First-principles data

## GaFe4Hf5 (P4/mmm)
MACE-MPA-0 (machine-learned potential) results
remark: without LO-TO splitting
highest-frequency Γ mode without LO–TO splitting: 233 cm⁻¹

## C5H8Te3 (C2/c)
rVV10 results
remark: without LO-TO splitting
highest-frequency Γ mode without LO–TO splitting: 3033 cm⁻¹

## LiZrNO (Pmmn)
DFT-PBEsol results
remark: without LO-TO splitting
highest-frequency Γ mode without LO–TO splitting: 594 cm⁻¹

## ZnRu3Hf8 (P4/mmm)
DFT-PBEsol results
remark: without LO-TO splitting
highest-frequency Γ mode without LO–TO splitting: 184 cm⁻¹

## InZn5Sc2 (Amm2)
MACE-MPA-0 (machine-learned potential) results
remark: without LO-TO splitting
highest-frequency Γ mode without LO–TO splitting: 199 cm⁻¹

## ZnAg2Si2 (C2/m)
DFT (LDA) results
remark: without LO-TO splitting
highest-frequency Γ mode without LO–TO splitting: 468 cm⁻¹

## FeNi7 (P-6m2)
EAM (force field) results
remark: without LO-TO splitting
highest-frequency Γ mode without LO–TO splitting: 304 cm⁻¹

## neptunium monosulfide (Fm-3m)
SevenNet-0 (machine-learned potential) results
remark: without LO-TO splitting
highest-frequency Γ mode without LO–TO splitting: 204 cm⁻¹

## CoIrVGe (P4mm)
DFT-HSE06 results
remark: without LO-TO splitting
highest-frequency Γ mode without LO–TO splitting: 348 cm⁻¹

## Zn2SiTe4 (I-42m)
MACE-MPA-0 (machine-learned potential) results
remark: without LO-TO splitting
highest-frequency Γ mode without LO–TO splitting: 344 cm⁻¹

## CdZrF6 (Cmme)
SevenNet-0+D3(BJ) (machine-learned potential) results
remark: without LO-TO splitting
highest-frequency Γ mode without LO–TO splitting: 600 cm⁻¹

## K2IrBr6 (Fm-3m)
PET-OMat-S (machine-learned potential) results
remark: without LO-TO splitting
highest-frequency Γ mode without LO–TO splitting: 217 cm⁻¹
experimental value: highest zone-centre phonon 233 cm⁻¹ (295 K, infrared spectroscopy)